At the r2SCAN meta-GGA level, TaAs2 (space group No. 12) shows a crystallographic density Dx of 10.12 g/cc, an avg. NN distance rNN of 2.602 angstrom, a unit-cell parameter a of 9.368 angstrom, a lattice parameter b of 3.422 angstrom, a unit-cell edge length c of 7.801 angstrom and an angle β between the conventional lattice vectors a and c of 119.8 degrees. In experiments on it, the density is 10.34 g/cm³ (NbAs2 type, X-ray density, X-ray diffraction) and a = 9.329, b = 3.385, c = 7.753 Å (powder XRD, on the paper's own axes).
At the r2SCAN meta-GGA level, ordered NbSn0.5Si0.5As (space group No. 115) (superlattice, 1/1 stacking) shows a crystallographic density Dx of 7.417 g/cc, an avg. NN distance rNN of 2.701 angstrom, a unit-cell parameter a of 3.667 angstrom, a unit-cell edge length c of 8.034 angstrom, a mean interatomic distance between tin and its 8 nearest neighbouring atoms of 2.710 angstrom and a mean interatomic distance between silicon and its 8 nearest neighbouring atoms of 2.710 angstrom.
At the r2SCAN meta-GGA level, Mn (space group No. 229) shows a crystallographic density Dx of 8.688 g/cc, an avg. NN distance rNN of 2.389 angstrom, a unit-cell parameter a of 2.759 angstrom and a mean interatomic distance between manganese and its 8 nearest neighbouring atoms of 2.389 angstrom. As measured, Mn (I-43m) has a density of 7.43 g/cm³.
At the DFT (PBEsol) level, Sc4Ir2CoNi (space group R-3m) (1 + 1 superlattice) shows a crystallographic density Dx of 9.051 g/cc, an avg. NN distance rNN of 2.717 angstrom, a unit-cell parameter a of 4.456 angstrom, a unit-cell edge length c of 21.82 angstrom, a mean interatomic distance between cobalt and its 8 nearest neighbouring atoms of 2.721 angstrom and a mean interatomic distance between nickel and its 8 nearest neighbouring atoms of 2.736 angstrom.
According to r2SCAN meta-GGA, Ti4Zn2ON (space group No. 12) (superlattice, 2/2 stacking) has a crystallographic density Dx of 5.807 g/cc, an avg. NN distance rNN of 2.168 angstrom, a unit-cell parameter a of 16.34 angstrom, a lattice parameter b of 2.984 angstrom, a unit-cell edge length c of 8.262 angstrom and an angle β between the conventional lattice vectors a and c of 90.10 degrees.
At the DFT (PBEsol) level, CaCe3Se2S2 (space group No. 25) (superlattice, 2/2 stacking) shows a crystallographic density Dx of 5.992 g/cc, an avg. NN distance rNN of 2.811 angstrom, a unit-cell parameter a of 4.045 angstrom, a lattice parameter b of 8.148 angstrom, a unit-cell edge length c of 11.48 angstrom and a mean interatomic distance between selenium and its 6 nearest neighbouring atoms of 2.894 angstrom.
At the HSE06 hybrid DFT level, InGaP2 (space group Cmmm) (1 + 1 superlattice) shows a crystallographic density Dx of 4.224 g/cc, an avg. NN distance rNN of 2.417 angstrom, a unit-cell parameter a of 9.618 angstrom, a lattice parameter b of 10.05 angstrom, a unit-cell edge length c of 4.010 angstrom and a mean interatomic distance between indium and its 4 nearest neighbouring atoms of 2.546 angstrom.
According to HSE06 hybrid DFT, CsScTe2 (space group No. 166) has a crystallographic density Dx of 4.988 g/cc, an avg. NN distance rNN of 3.170 angstrom, a unit-cell parameter a of 4.349 angstrom, a unit-cell edge length c of 26.41 angstrom and a mean interatomic distance between scandium and its 6 nearest neighbouring atoms of 2.970 angstrom.
At the r2SCAN meta-GGA level, SnPbTe2 (space group No. 164) (superlattice, 1/1 stacking) shows a crystallographic density Dx of 7.044 g/cc, an avg. NN distance rNN of 3.235 angstrom, a unit-cell parameter a of 4.475 angstrom, a unit-cell edge length c of 7.899 angstrom, a mean interatomic distance between lead and its 6 nearest neighbouring atoms of 3.286 angstrom and a mean interatomic distance between tin and its 6 nearest neighbouring atoms of 3.218 angstrom.
At the r2SCAN meta-GGA level, ordered Y2Al0.5Ga0.5Sn2 (space group No. 47) (superlattice, 1/1 stacking) shows a crystallographic density Dx of 6.036 g/cc, an avg. NN distance rNN of 2.973 angstrom, a unit-cell parameter a of 4.202 angstrom, a lattice parameter b of 6.771 angstrom, a unit-cell edge length c of 8.964 angstrom and a mean interatomic distance between gallium and its 8 nearest neighbouring atoms of 3.059 angstrom.
According to HSE06 hybrid DFT, MgAsP (space group No. 24) (superlattice, 1/1 stacking) has a crystallographic density Dx of 3.182 g/cc, an avg. NN distance rNN of 2.412 angstrom, a unit-cell parameter a of 4.485 angstrom, a lattice parameter b of 7.532 angstrom, a unit-cell edge length c of 8.045 angstrom and a mean interatomic distance between arsenic and its 4 nearest neighbouring atoms of 2.504 angstrom.
According to r2SCAN meta-GGA, Ba2ScBiN6 (space group No. 123) (superlattice, 1/1 stacking) has a crystallographic density Dx of 6.302 g/cc, an avg. NN distance rNN of 2.325 angstrom, a unit-cell parameter a of 4.340 angstrom, a unit-cell edge length c of 8.570 angstrom, a mean interatomic distance between bismuth and its 6 nearest neighbouring atoms of 2.166 angstrom and a mean interatomic distance between scandium and its 6 nearest neighbouring atoms of 2.155 angstrom.